rock-salt CaTe / DD-r²SCANH with spin-orbit coupling / computed energy band gap: 2.54 eV; vs lab value: optical gap = 4.1 eV